HSE06 run on AgMg2(PO4)2 [P21/c, #14] finished: calculated band gap = 2.15 eV
HSE06 run on CdIn2S4 [Fd-3m] finished: calculated band gap = 2.21 eV; vs expt.: band gap 2.3 eV (thiospinel, powder, UV-vis/NIR diffuse reflectance)
r2SCAN run on CaZnHf2N4 [Pm] finished: calculated band gap = 1.39 eV
HSE06 run on TiReO4 [I41md, #109] finished: calculated band gap = 0.00 eV
r2SCAN+U run on VO2·H2O [C2/c] finished: calculated band gap = 1.30 eV
r2SCAN0 run on AlPO4 [P21] finished: calculated band gap = 8.57 eV; vs expt.: AlPO4 (phase not stated): optical gap 8.1 eV
HSE06 run on Sc2CSe [R-3m] finished: calculated band gap = 0.00 eV
r2SCAN run on NbV2O3 [P4/mmm, #123] finished: calculated band gap = 0.00 eV
HSE06 run on NaMnFeO5 [Cmc21, #36] finished: calculated band gap = 1.61 eV
r2SCAN run on InZr2SiN5 [P4/nmm] finished: calculated band gap = 0.28 eV
r2SCAN run on Y2Mg4C3Se [R-3m, #166] finished: calculated band gap = 0.00 eV
DD-r2SCANH with spin-orbit coupling run on NaTlBr4 [P212121, #19] finished: calculated band gap = 3.57 eV
HSE06 run on ordered In0.25Al0.75As [P-43m, #215] finished: calculated band gap = 2.18 eV
r2SCAN+U run on In2TiF6 [C2/m, #12] finished: calculated band gap = 2.40 eV
HSE06 run on RbOs(BO3)2 [R-3, #148] finished: calculated band gap = 2.48 eV
r2SCAN run on Fe5CoP3 [Amm2] finished: calculated band gap = 0.00 eV
r2SCAN run on Ca2La2O5 [C2/m, #12] finished: calculated band gap = 3.79 eV
r2SCAN run on Be5CN2 [R-3m, #166] finished: calculated band gap = 2.78 eV
r2SCAN run on hexagonal Pd2Ge [P-62m] finished: calculated band gap = 0.00 eV
HSE06+D3 run on PtSb2S4 [P21/m, #11] finished: calculated band gap = 0.45 eV
r2SCAN run on WMo2N6 [Pm, #6] finished: calculated band gap = 0.00 eV
r2SCAN+U run on Cu2MoO5 [Cmce, #64] finished: calculated band gap = 1.98 eV
r2SCAN run on Ag3B2 [P-3, #147] finished: calculated band gap = 0.00 eV
HSE06 run on Rb4NaGeO3(NH)(NH2) [P-1, #2] finished: calculated band gap = 3.26 eV
r2SCAN+rVV10 run on CaAlC2 [P1, #1] finished: calculated band gap = 0.29 eV
r2SCAN+U+rVV10 run on NiCo2SnO6 [R3] finished: calculated band gap = 1.76 eV
HSEsol run on RbPaS3 [Cmcm, #63] finished: calculated band gap = 2.64 eV
HSE06 run on scheelite-type RbOsO4 finished: calculated band gap = 1.80 eV
r2SCAN+rVV10 run on LiMgCdAlTe4 [I-4, #82] finished: calculated band gap = 2.50 eV
r2SCAN+U run on ZrV2O5 [Pnma] finished: calculated band gap = 1.14 eV
HSE06 run on In4Ga3P3Se6 [F222, #22] finished: calculated band gap = 1.32 eV
HSE06 run on Zn3(PO4)2 [P-1] finished: calculated band gap = 5.32 eV